| Compound | Symmetry | System | Theory | Remark | Result | observed |
|---|---|---|---|---|---|---|
| B1 MgTe | - | - | CHGNet 0.3.0+D3(BJ) (machine-learned potential) | - | volume 25.3 Å³ per atom | MgTe (P63mc): volume = 33.00 Å³/atom (diffraction) |
| In2GaAl3N6 | P3m1 | - | LDA | - | static permittivity 28.8 | - |
| Hf2ZrNbO8 | Pmm2 | - | SevenNet-l3i5 (machine-learned potential) | - | lowest optical phonon at the zone centre (negative if imaginary) -27.08 cm⁻¹ | - |
| Mg1 N2 Sn1 | R3m, #160 | - | MACE-MPA-0 (machine-learned potential) | - | volume 14.6 Å³ per atom | - |
| ZrCoAs | F-43m | - | TASK | - | calculated smallest direct gap 2.292 eV | - |
| Ge1 O3 Zn1 | C2/c, #15 | +3.6% axial strain in the [001] direction | PBE | - | calculated band gap 2.23 eV | - |
| Br1 Cl2 Na3 | P$\bar{6}$m2, #187 | - | PW91 | - | volume 24.5 Å³ per atom | - |
| MnO | R-3m | -3% biaxial strain in the (0001) plane, other dimensions held | PBE | doubtful: differences from other cells or methods may come from unequal k-meshes, smearings or other settings | largest spin moment on one atom 3.985 μB | unstrained MnO (NaCl type, rhombohedrally distorted, R-3m): ordered moment = 4.7 μB (for Mn) |
| O10 Ta3 V1 | Pm, #6 | +2% axial strain along [100] at fixed cross-section | PET-OMat-S (machine-learned potential) | - | energy relative to the unstrained cell 3.806 meV/atom; uniaxial stress, positive in tension 4.127 GPa | - |
| O3 Zn1 Zr1 | R3c, #161 | - | SevenNet-0 (machine-learned potential) | - | energy of formation -2.53 eV per atom | - |
| Au1 Zn1 | Pm$\bar{3}$m, #221 | in the unit cell of CuZn | PBEsol | without LO-TO splitting | top optical phonon 252 cm⁻¹ | - |
| Al1 Ga1 N3 Y1 | Imm2, #44 | - | PBEsol | - | longest distance from Y to its first shell of neighbours 2.333 Å | - |
| Al1 Ca1 Cu1 Li1 | F$\bar{4}$3m, #216 | - | PBE | - | volume 18.8 Å³ per atom | - |
| Hf1 O4 Zr1 | P$\bar{4}$m2, #115 | - | rev-vdW-DF2 | doubtful | hole mass (harmonic mean over directions) 1.579 m_e | - |
| C5 Nb2 Ta3 | C2/m, #12 | - | PBEsol | - | density of states within about 0.2 eV of the Fermi level 0.330 states/eV per atom | - |
| Ag1 Ge1 Mn1 | I4/mmm, #139 | - | PET-OMat-S (machine-learned potential) | - | bulk modulus 61 GPa | - |
| H2 In1 O4 Ti1 | Pm, #6 | in the unit cell of H$_2$InCrO$_4$ | PBE | - | mean distance to the nearest neighbour 1.406 Å; mean distance from the Ti site to its 6 nearest neighbours 2.069 Å | - |
| Al1 Cu1 Pt1 | Imm2, #44 | - | PET-OMat-S (machine-learned potential) | - | shear modulus (Hill average) 55.61 GPa; Young's modulus (Hill average) 149.9 GPa; Poisson's ratio (Hill average) 0.347; longitudinal speed of sound in a polycrystal 4.558 km/s; transverse speed of sound in a polycrystal 2.203 km/s; elastic Debye temperature 307.4 K | - |
| rock salt GeS | - | - | revPBE | doubtful: it includes the strain energy of another functional's geometry | energy relative to the Cmcm structure -5.55 meV/atom | - |
| Al3 Co1 | P4/mmm, #123 | +1.6% (001) biaxial strain | r2SCAN | - | volume 14.0 Å³ per atom | - |
| In1 La1 Ni2 O6 | R3, #146 | - | PET-OMat-S (machine-learned potential) | without LO-TO splitting | top optical phonon 536 cm⁻¹ | - |
| tetragonal CaTiO$_3$ | - | -2% axial strain in the [110] direction | PET-OMAD-S (machine-learned potential) | - | volume 10.9 Å³ per atom | unstrained CaTiO3 (I4/mcm): volume = 11.76 Å³/atom (298 K, diffraction) |
| In3 Lu1 | Pm$\bar{3}$m, #221 | - | revPBE | doubtful | density of states within about 0.2 eV of the Fermi level 0.452 states/eV per atom; mean Fermi velocity 7.767 10⁵ m/s | - |
| ScGa4AlN6 | Cm | - | PBE | - | density 5.010 g/cm³; mean distance to the nearest neighbour 1.948 Å; lattice constant a 5.642 Å; lattice constant b 9.768 Å; lattice constant c 5.231 Å; β of the conventional cell 90.11 ° | - |
| ReO3-type WO$_3$ | - | +0.8% (001) biaxial strain | PET-OMat-S (machine-learned potential) | without LO-TO splitting | top optical phonon 615 cm⁻¹ | - |
| Ge2 Si2 Ti1 Zr1 | F222, #22 | - | PBE | - | longest distance from Si to its first shell of neighbours 2.951 Å | - |
| FeVO$_4$-II | - | +2.25% [001]/[010] shear strain | PET-OMat-S (machine-learned potential) | not the ground state | energy relative to the unstrained cell 1.086 meV/atom; shear stress 1.274 GPa | - |
| Ga1 Li1 S2 | P$\bar{3}$m1, #164 | +3% (0001) biaxial strain | PBE | - | volume 17.7 Å³ per atom | unstrained Ga1 Li1 S2 (Pna21): volume = 20.01 Å³/atom (diffraction) |
| alpha-Si$_3$N$_4$ | - | +1.2% axial strain in the [0001] direction | PBE | - | hole mass (harmonic mean over directions) 1.473 m_e; energy relative to the unstrained cell 1.761 meV/atom; uniaxial stress, positive in tension 4.524 GPa | - |
| Ag2Ni3Sn2 | Cm | - | MACE-MPA-0 (machine-learned potential) | - | lowest optical phonon at the zone centre (negative if imaginary) 55.43 cm⁻¹ | - |
| Cd8 Se7 Te1 | C2/m, #12 | - | r2SCAN+rVV10 | doubtful: it includes the strain energy of another functional's geometry | energy of formation -0.61 eV per atom | - |
| Ba2 O1 Te1 | R$\bar{3}$m, #166 | - | PBE | - | energy of formation -1.98 eV per atom | - |